Simulation summary

- trigonal B$_2$PS (No. 164): r2SCAN+rVV10 volume 12.7 Å³/atom
- orthorhombic CaCr$_6$Sn (No. 63), compare: mixture: BEEF-vdW formation energy in BEEF-vdW -0.001 eV per atom, spread of the formation energy over BEEF-vdW's ensemble 0.096 eV per atom, spread of the energy above the mixture of its competing phases 76 meV per atom, share of the ensemble in which it lies below the mixture of its competing phases 2 %
- cubic FeNiSi (No. 216): DFT-r2SCAN bulk modulus 159 GPa
- orthorhombic Na$_9$Ni$_7$Al$_{12}$O$_{36}$ (No. 38): DFT-r2SCAN formation energy -2.24 eV/atom
- tetragonal YCoGe (No. 129): DFT-r2SCAN largest atomic moment 1.40 μB, magnetisation 0.00 T, size of the spin polarisation at Fermi level 0.00 %, lead of parallel spins over the best other order -39 meV per magnetic atom
- Mg4Ti3VN8 (P63/mmc), double counting: following, bands: pbesol, kelvin: 600: PBEsol+DMFT at 600 K, paramagnetic paramagnet's gap by DMFT 0.0 eV, mass enhancement by DMFT 1.67, electronic heat capacity coefficient γ by DMFT, per formula unit 15.7 mJ/(mol K²), paramagnet's largest lasting local moment along one axis by DMFT 0.52 μB, largest instantaneous local moment along one axis by DMFT 1.71 μB
- monoclinic CrVO(PO$_4$) (No. 15): DFT-r2SCAN net magnetic moment 0.00 μB/atom
- Sr2Sc2O5 (Pnna): DFT-r2SCAN net magnetic moment 0.00 μB/atom
- monoclinic RuRhInSb$_4$ (No. 6): r2SCAN+rVV10 volume 22.6 Å³/atom
- Ir2FeGa (P4/mcc): DFT-r2SCAN net magnetic moment 0.00 μB/atom
- trigonal GeAsSe (No. 164): r2SCAN+D4 volume 24.4 Å³/atom; vs experimental value: GeAsSe (Pnna): volume = 24.94 Å³/atom (diffraction)
- W5O12 (P213): r2SCAN+U energy above competing phases 85 meV/atom
- monoclinic Cu$_4$Mo$_4$S$_7$ (No. 7), spin-restricted: r2SCAN+rVV10 volume 16.2 Å³/atom
- KNbSe2 (Cm): r2SCAN+rVV10 volume 23.6 Å³/atom; vs experimental value: KNbSe2 (P63/mmc): volume = 22.34 Å³/atom (diffraction)
- monoclinic Al$_2$NbO$_5$ (No. 14): DFT-r2SCAN theoretical least direct gap 0.85 eV
- triclinic ScGa$_3$O$_6$ (No. 2): DFT-r2SCAN net magnetic moment 0.00 μB/atom
- orthorhombic Cs$_2$AgVS$_4$ (No. 70), start: r²SCAN: derived from DFT (r2SCAN) band gap of the r2SCAN run from which G0W0 starts 1.63 eV
- hexagonal U$_2$Ir$_3$Zn (No. 194), (11$\bar{2}$0) surface: DFT-r2SCAN work function 4.07 eV
- monoclinic Hf$_6$V$_2$Ge (No. 12): DFT-r2SCAN volume 19.9 Å³/atom
- rhombohedral Ge$_2$Si$_2$Te$_3$ (No. 166): optB86b-vdW formation energy 0.05 eV/atom
- cubic Nb$_6$Co$_9$Sb$_8$ (No. 216): DFT-r2SCAN net magnetic moment 0.00 μB/atom
- trigonal Fe$_2$ScIrO$_6$ (No. 164): DFT-r2SCAN gain of the lowest order found, collinear or not, over the try's own 15.9 meV per magnetic atom, gain of a non-collinear order with the crystal held 24.6 meV per magnetic atom, angle between the nearest spins that lie on no one line 120 °, gain of a non-collinear order over the lowest collinear one 15.9 meV per magnetic atom, gain of a non-coplanar order over the lowest flat or collinear one 0.0 meV per magnetic atom, lead of the lowest order, collinear or not, over parallel spins 272 meV per magnetic atom
- triclinic ZrV$_2$S$_5$ (No. 2): r2SCAN+rVV10 volume 18.9 Å³/atom
- tetragonal Na$_4$CdOF$_4$ (No. 139): DFT-HSE06 theoretical least direct gap 4.25 eV, theoretical band gap with spin-orbit coupling 2.16 eV
- ZnGa4As4S (R3m): HSE06, with r2SCAN's spin-orbit correction theoretical band gap in the cell 1.25 eV
- trigonal MgGaBi (No. 156): r2SCAN+rVV10 density 6.68 g/cm³, energy above competing phases 204 meV/atom, cohesive energy 2.43 eV/atom, states at Fermi level 0.32 per eV per atom
- Ca3Ni4 (P-6m2): DFT-r2SCAN volume 20.1 Å³/atom
- Al2SiO5 (C2/c): DFT-HSE06 scattering efficiency of the strongest Raman line above 50 cm⁻¹ in HSE06 3.3 10⁻⁹ per cm and steradian, scattering efficiency of all the Raman lines above 50 cm⁻¹, longitudinal ones aside, in HSE06 16.1 10⁻⁹ per cm and steradian, share of the strongest Raman line in the spectrum's area, in HSE06 21 %, highest vibration at Γ, without the longitudinal shift, in HSE06 883 cm⁻¹
- orthorhombic PbSi$_6$ (No. 63): DFT-r2SCAN net magnetic moment 0.00 μB/atom
- NaIn3 (C2/m), (11-1) surface: DFT-r2SCAN surface energy 0.49 J/m2
- 1T-ZrS$_2$: r2SCAN+rVV10 formation energy -1.80 eV/atom; vs experimental value: formation enthalpy = -577.4 kJ/mol (hexagonal, 298 K)
- ZnNbN (Pmm2): DFT-r2SCAN density 7.84 g/cm³, energy above competing phases 37 meV/atom, cohesive energy 5.09 eV/atom, states at Fermi level 0.15 per eV per atom